DFT results

Compound, Symmetry, System, Theory, Remark, Result, experiment
hafnium(III) nitride, "P6_3/mmc, #194", -, WC, "doubtful: the k-mesh, or the interpolation on it, may be too coarse", DOS within ~0.2 eV of EF 0.258 states/eV per atom; avg. Fermi velocity vF 5.389 10⁵ m/s, -
C5H5ClIAs, "P2_1/m, #11", at 3 GPa, HSE06+D3(BJ), without LO-TO splitting, highest optical phonon frequency at Γ 3242 1/cm, -
IrCo5Ni, Cmmm, -, GGA-PBEsol, -, heat of formation 0.04 eV atom⁻¹, -
Ir-Ni-Ag compound IrNi4Ag, "P3m1, #156", -, r²SCAN, -, K0 189 GPa, -
yttrium oxyorthogermanate, "C2/c, #15", -, r²SCAN, -, V/N 14.1 Å³ per atom, "volume 14.09 Å³/atom (300 K, diffraction)"
vanadium molybdenum oxide VMoO2, "R-3m, #166", -, PBEsol+DMFT, -, highest long-lived on-site d-electron moment in the paramagnetic (PM) phase 0.523 μB; maximum short-time (τ = 0) d-shell moment 1.789 μB; ratio of the quasiparticle effective mass to the band mass 1.559, -
Cr-Co-Ir compound Cr2Co3Ir3, "Fmmm, #69", "+2.25% [100] uniaxial strain, lateral dimensions fixed", GGA-PBEsol, doubtful, calculated energy gap 0.00 eV, -
lanthanum sesquioxide, "Pnma, #62", biaxially strained by +1% in the (100) plane, TASK, -, effective mass of electrons 0.84 m_e, -
LiCuSnTe3, P21/m, -, GGA-PBEsol, -, DOS within ~0.4 eV of EF 0.271 states/eV per atom, -
Cu-Fe-Bi compound CuFeBi, "P4/nmm, #129", uniaxial [001] strain of +0.8%, vdW-DF-C09, -, DOS within ~0.2 eV of EF 0.391 states/eV per atom; spin polarisation in the vicinity of the Fermi level -7.35 %; maximum site-projected spin moment 2.446 μB, -
Y2TaN3O, "Immm, #71", -, GGA-PBEsol, -, heat of formation -1.81 eV atom⁻¹, -
CaAuZn2Ge, I4mm, -, GGA-PBEsol, -, heat of formation -0.47 eV atom⁻¹, -